## zinc-blende CdS (F-43m), +1.5% biaxial strain in the (001) plane
PET-OMAD-S (machine-learned potential) results
strain energy per atom: 1.491 meV atom⁻¹
half-trace of the in-plane stress tensor (compression negative): 0.650 GPa

## LuAl3 (Pm-3m), on the lattice of ScAl3
DFT (PBE) results
average DOS within approximately ±0.2 eV of the Fermi level: 0.297 states/eV per atom
Fermi-surface average of v_F: 8.062 10⁵ m/s

## Ga2AlAs3 (I-4m2)
DFT (PBEsol) results
CBM effective mass: 0.05 m_0

## ZrNbCN (P3m1)
PET-MAD-S 1.6 (machine-learned potential) results
arithmetic mean of the Voigt and Reuss shear moduli: 163.0 GPa
aggregate Young's modulus Y (VRH): 405.3 GPa
single-crystal elastic constant C11: 488.4 GPa
single-crystal elastic constant C12: 147.7 GPa
single-crystal elastic constant C13: 133.0 GPa
single-crystal elastic constant C33: 565.9 GPa

## Heusler ScPd2Sn
DFT (LDA) results
cell volume per atom: 17 A^3/atom
experiment: volume 17.19 Å³/atom (diffraction)

## 3C-gallium(III) phosphide, +2.4% biaxial strain in the (001) plane
PET-OMAD-S (machine-learned potential) results
cell volume per atom: 21 A^3/atom
experiment: unstrained GaP (F-43m): volume 20.24 Å³/atom (diffraction)

## zinc-blende InP (F-43m), +0.75% biaxial strain in the (111) plane
GFN1-xTB (tight binding) results
cell volume per atom: 27 A^3/atom
experiment: unstrained InP (F-43m): volume 25.03 Å³/atom (diffraction)

## Li2O (Fm-3m), -2% biaxial strain in the (001) plane
DFT (PBEsol) results
orientationally averaged effective hole mass (harmonic average): 1.315 m_0
strain energy per atom: 4.658 meV atom⁻¹
half-trace of the in-plane stress tensor (compression negative): -4.800 GPa

## rock-salt NaCl
WC results
cell volume per atom: 22 A^3/atom
experiment: volume 22.19 Å³/atom (diffraction)

## NaLiCl2 (P4/mmm)
DFT (PBEsol) results
computed bandgap: 5.5 eV

## wurtzite zinc(II) oxide (P63mc)
DFT (PBEsol) results
lattice parameter along the a axis: 3.231 angstrom
length of lattice vector c: 5.216 angstrom
crystallographic density D_x: 5.730 g cm⁻³
average nearest-neighbour interatomic distance: 1.970 angstrom
minimum distance from O to its nearest neighbors: 1.970 angstrom
maximum first-shell bond length around oxygen: 1.977 angstrom
experiment: a = 3.249, c = 5.207 Å (wurtzite, 298 K, natural zincite), density 5.606 g/cm³ (zincite)

## AlPSe4 (I-4)
DFT (PBEsol) results
ε_s: 10

## LaAl2Ge2 (P-3m1)
DFT (PBEsol) results
phonon contribution to the basal-plane electrical resistivity at room temperature: 15.80 micro-ohm cm
phonon-limited resistivity along the c axis at room temperature: 86.79 micro-ohm cm
EPC constant λ: 0.339
300 K electron mean free path: 8.276 nm

## L10 AuCu (P4/mmm), at 3 GPa
DFT (PBEsol) results
average DOS within approximately ±0.2 eV of the Fermi level: 0.303 states/eV per atom
Fermi-surface average of v_F: 10.69 10⁵ m/s
arithmetic mean of the Voigt and Reuss shear moduli: 40.64 GPa
aggregate Young's modulus Y (VRH): 113.7 GPa
single-crystal elastic constant C11: 226.8 GPa
single-crystal elastic constant C12: 162.6 GPa
experiment: AuCu (fcc, Fm-3m) at ambient pressure: Young's modulus 102.97 GPa (polycrystal)

## NiAs-type SnCu, at 4 GPa
DFT (r2SCAN) results
in-plane ρ_0 × λ (⊥ c): 8.572 10⁻¹⁶ Ω m²
ρλ along the c-axis: 10.36 10⁻¹⁶ Ω m²

## HfVWC2 (R3m)
r²SCAN+SOC results
remark: doubtful: it includes the strain energy of another functional's geometry
formation energy from the elements: -0.5 eV atom⁻¹

## 2H-CuYO2 (P63/mmc)
hybrid DFT (HSE06) results
computed direct band gap: 4.292 eV

## α-magnesium dihydride, +4.5% shear strain between [001] and [100]
DFT (r2SCAN) results
strain energy per atom: 2.599 meV atom⁻¹
σ_shear: 1.849 GPa

## MgMoN2 (P63/mmc), at 4 GPa
DFT (PBEsol) results
lowest zone-center optical phonon frequency (negative if imaginary): 126.5 1/cm
isotropic average of the lattice thermal conductivity tensor at room temperature: 60.97 W m-1 K-1
lattice thermal conductivity perpendicular to the c axis at room temperature: 75.38 W m-1 K-1
κ_ph ∥ c at room temperature: 32.14 W m-1 K-1
isotropic average of the lattice thermal conductivity tensor at room temperature in the absence of isotopic disorder: 76.57 W m-1 K-1

## LuIn3 (Pm-3m)
AM05 results
remark: doubtful
Fermi-surface average of v_F: 7.330 10⁵ m/s

## rock-salt barium monoselenide (Fm-3m), -0.75% biaxial strain in the (001) plane
DFT (PBE) results
strain energy per atom: 1.287 meV atom⁻¹
half-trace of the in-plane stress tensor (compression negative): -0.699 GPa

## calcium diiodide (Pnnm)
TPSS results
CBM effective mass: 0.69 m_0

## hcp Zn (P63/mmc), at 5 GPa
DFT (PBEsol) results
cell volume per atom: 13 A^3/atom
experiment: Zn (P63/mmc) at ambient pressure: volume 15.21 Å³/atom (diffraction)

## Ta2VCN2 (P3m1)
DFT (PBEsol) results
remark: without LO-TO splitting
ω_max(Γ): 693 1/cm